Computed values

Nb5Ge3C (P63/mcm) by DFT (r2SCAN) => mean atomic volume 15.3 Å3/atom
Ti2NbBi (P42/mmc) by DFT (LDA) => mean atomic volume 17.8 Å3/atom
monoclinic CuY₅Te₄ (C2/m, no. 12) by r2SCAN+rVV10 => mean atomic volume 28.0 Å3/atom
monoclinic SnHf₃O₈ (P2, no. 3) by PBE0 => mean atomic volume 12.2 Å3/atom
ScCoRu (Imma) by revTPSS => mean atomic volume 14.6 Å3/atom
orthorhombic Al₄FeSm (Pmma, no. 51) by DFT (r2SCAN) => mean atomic volume 17.6 Å3/atom
cubic Al₃Nb₃C (Fd3̄m, no. 227) by DFT (r2SCAN) => mean atomic volume 14.7 Å3/atom
orthorhombic Al₂Cu₂NbTa (Amm2, no. 38) by DFT (r2SCAN) => mean atomic volume 14.4 Å3/atom
orthorhombic CdMg₂S₃ (Fdd2, no. 43) by DFT (r2SCAN) => mean atomic volume 23.5 Å3/atom
orthorhombic PdK₂S₂ (Immm, no. 71) by hybrid DFT (HSE06) => mean atomic volume 24.4 Å3/atom
orthorhombic PtCuSbS₃ (P2₁2₁2₁, no. 19) by DFT (r2SCAN) => mean atomic volume 19.7 Å3/atom
cubic Mg₆SiO₈ (Fm3̄m, no. 225) by DFT (r2SCAN) => mean atomic volume 9.6 Å3/atom
cubic PtSbS (P2₁3, no. 198) by DFT (r2SCAN) => mean atomic volume 20.3 Å3/atom
Ag2HgGeS4 (I-42m) by hybrid DFT (HSE06) => mean atomic volume 23.4 Å3/atom
hexagonal Zr₂Sc₃Si₃ (P6₃/mcm, no. 193) by DFT (r2SCAN) => mean atomic volume 19.7 Å3/atom
KScGe2O6 (C2/c) by DFT (r2SCAN) => mean atomic volume 13.2 Å3/atom
orthorhombic Zr₂Ca₃O₇ (Cmc2₁, no. 36) by DFT (r2SCAN) => mean atomic volume 13.5 Å3/atom
monoclinic Nb₂TiC₂ (C2/c, no. 15) by DFT (r2SCAN) => mean atomic volume 12.9 Å3/atom
tetragonal La₂SbO (P4/nmm, no. 129) by r2SCAN+rVV10 => mean atomic volume 25.7 Å3/atom
wurtzite gallium nitride (P6₃mc, no. 186) by r2SCAN+D4 => mean atomic volume 11.3 Å3/atom [experimental value: volume 11.52 Å³/atom (diffraction)]
cubic BiAuBa₂ (Fm3̄m, no. 225) by r2SCAN+rVV10 => mean atomic volume 35.5 Å3/atom
MnCrTi(PO4)3 (R3c) by r2SCAN+U => mean atomic volume 12.2 Å3/atom
orthorhombic Zn₂La₂O₅ (Pnma, no. 62) by DFT (r2SCAN) => mean atomic volume 13.9 Å3/atom
orthorhombic silver tetrafluoroborate (Pnma, no. 62) by r2SCAN+rVV10 => mean atomic volume 11.4 Å3/atom [experimental value: volume 12.09 Å³/atom (diffraction)]